Formula  Symmetry  System  expt.  Functional  Result
nickel monogermanide  #129  -3% biaxial strain in the (110) plane  unstrained NiGe (Pnma): volume = 13.40 Å³/atom (diffraction)  PET-MAD-S 1.6 (machine-learned potential)  V/N 12.5 Å3/atom
Zn5S2SeTe2  Cm  -2% biaxial strain in the (001) plane  -  GW (G0W0 from r²SCAN)  calculated direct band gap 2.237 eV
Ni₂AuGa  #123  -  -  r²SCAN-L  ΔE_f -0.17 eV per atom
Nb₂Pt  #140  at 3 GPa  -  HSE06  V/N 17.3 Å3/atom
Rb₂CsIrO₆  #225  -  -  GW (G0W0 from r²SCAN)  strong-absorption edge at α = 10 × 10⁴ cm⁻¹ 3.041 eV; reflectivity at 589 nm 18.50 %; 589 nm refractive index 2.510; k (589 nm) 0.001; 193 nm refractive index 1.534; k (193 nm) 0.005
Ga₇P₂As₃Sb₂  #160  -  -  PBEsol  single-crystal elastic constant C44 35.05 GPa; Poisson's ratio from the Hill-averaged bulk and shear moduli 0.257; calculated Vickers hardness (empirical relation) 5.740 GPa; polycrystalline P-wave velocity 4.756 km/s; polycrystalline shear wave velocity 2.722 km/s; Debye temperature from elastic constants 314.1 K
Sr₃La₄O₉  #155  -  -  PBEsol  lowest Γ-point phonon frequency excluding acoustic modes (imaginary reported as negative) -55.73 cm⁻¹; mean high-frequency relative permittivity 4.160; polarization-averaged long-wavelength refractive index 2.040; birefringence n_∥ − n_⊥ relative to the optic axis -0.003
Li₂CdGeSe₂Te₂  #42  +2% biaxial strain in the (010) plane  -  LDA  energy relative to the unstrained structure 3.846 meV/atom; mean in-plane stress σ_∥ (positive = tensile) 1.228 GPa